First-principles data

| crystal | space group | case | theory | remark | result | measured |
|---|---|---|---|---|---|---|
| MoNi3 | #47 | - | GGA-PBEsol | - | intrinsic resistivity at 300 K 15 μΩ·cm | - |
| Ti2ZrSnS8 | Cm | - | rVV10 | - | average nearest-neighbor distance around Sn (CN = 6) 2.595 angstrom; average nearest-neighbor distance around Zr (CN = 6) 2.577 angstrom | - |
| rhombohedral Sb2Te3 | - | -0.8% uniaxial strain parallel to [1-100] | r2SCAN+rVV10 | - | V/N 33 Å^3/atom | unstrained Sb2Te3 (R-3m): volume = 31.97 Å³/atom (302 K, diffraction) |
| TaRh2B4 | #71 | -1.5% uniaxial strain parallel to [001] | GGA-PBEsol | - | D(E) averaged from about 0.2 eV below to about 0.2 eV above EF 0.216 states/eV per atom; strain energy 3.158 meV per atom; stress along the uniaxial loading direction (positive for tension) -7.309 GPa | - |
| Al2Ga2PAs2Sb | P1 | - | GFN1-xTB (tight binding) | - | longitudinal sound velocity vl (polycrystalline) 4.827 km/s; polycrystalline shear wave velocity 2.556 km/s; Debye temperature from elastic constants 297.0 K | - |
| Sc3C2 | #166 | - | GGA-PBEsol | - | ρ × λ parallel to the c axis 1392 10⁻¹⁶ Ω m²; structural energy difference relative to the P-3m1 form 8.28 meV per atom | - |
| ZrZnAg2 | #119 | - | DFT-LDA | - | D(E) averaged from about 0.2 eV below to about 0.2 eV above EF 0.408 states/eV per atom; mean Fermi velocity ⟨vF⟩ 4.629 10⁵ m/s | - |
| CoAl4 | #166 | - | r²SCAN | - | V/N 14 Å^3/atom | - |
| ZnTiN2 | #122 | - | GGA-PBEsol | - | hole effective mass mh* harmonically averaged over directions 0.926 m₀; Hill-averaged shear modulus GH 57.82 GPa; Hill-averaged Young's modulus 156.0 GPa; elastic stiffness constant C11 219.2 GPa; elastic stiffness constant C12 140.8 GPa | - |
| Ga2CS | I-42d | on the lattice of Al2CS | DD-r2SCANH | - | computed energy gap 2.7 eV | - |
| CaI2 | #136 | - | GGA-PBEsol | - | V/N 41 Å^3/atom | - |
| LaTeF | #194 | - | r²SCAN | - | formation energy from the elements -3.1 eV/atom | - |
| NaLuSe2 | #166 | - | r²SCAN | without LO-TO splitting | highest Γ-point phonon frequency 190 cm-1 | - |
| TiRhAs | #216 | - | DFT-LDA | - | hole effective mass mh* harmonically averaged over directions 0.594 m₀; Hill-averaged shear modulus GH 60.79 GPa; Hill-averaged Young's modulus 164.2 GPa; elastic stiffness constant C11 239.9 GPa; elastic stiffness constant C12 155.5 GPa | - |
| Mg3Zr2 | #166 | - | EAM (force field) | without LO-TO splitting | highest Γ-point phonon frequency 272 cm-1 | - |
| LaCuO2 | #194 | - | HSE | - | density ρ 5.391 g cm⁻³; average nearest-neighbor distance ⟨dNN⟩ 1.971 angstrom; unit cell dimension a 3.826 angstrom; c 11.39 angstrom; average nearest-neighbor distance around La (CN = 6) 2.439 angstrom | - |
| Ru2Rh3Al5 | P4/mmm | - | r²SCAN | - | ρph(300 K) in the ab plane 5.442 μΩ·cm; ρc (phonon-limited, 300 K) 5.675 μΩ·cm; λep 0.172; electron mean free path at room temperature 30.92 nm | - |
| SrRh2Sn2 | I4/mmm | - | PET-OMAD-S (machine-learned potential) | - | formation energy from the elements -0.6 eV/atom | - |
| Na2InYI6 | #146 | - | r²SCAN | - | V/N 41 Å^3/atom | - |
| AgGaSTe | #24 | - | r2SCAN+SOC | - | formation energy from the elements -0.5 eV/atom | - |
| Sr2Au3Pb | R-3m | - | r²SCAN | - | formation energy from the elements -0.6 eV/atom | - |
| ordered Ba0.75Sr0.25 | #187 | - | vdW-DF3-opt1 | - | D(E) averaged from about 0.2 eV below to about 0.2 eV above EF 1.480 states/eV per atom | - |
| NbTi2Mo5 | #139 | - | r2SCAN+SOC | - | D(E) averaged from about 0.2 eV below to about 0.2 eV above EF 1.045 states/eV per atom | - |
| ordered PbS0.8Te0.2 | #166 | ε_biax = -1% in the (11-20) plane | PET-OMat-S (machine-learned potential) | - | V/N 28 Å^3/atom | - |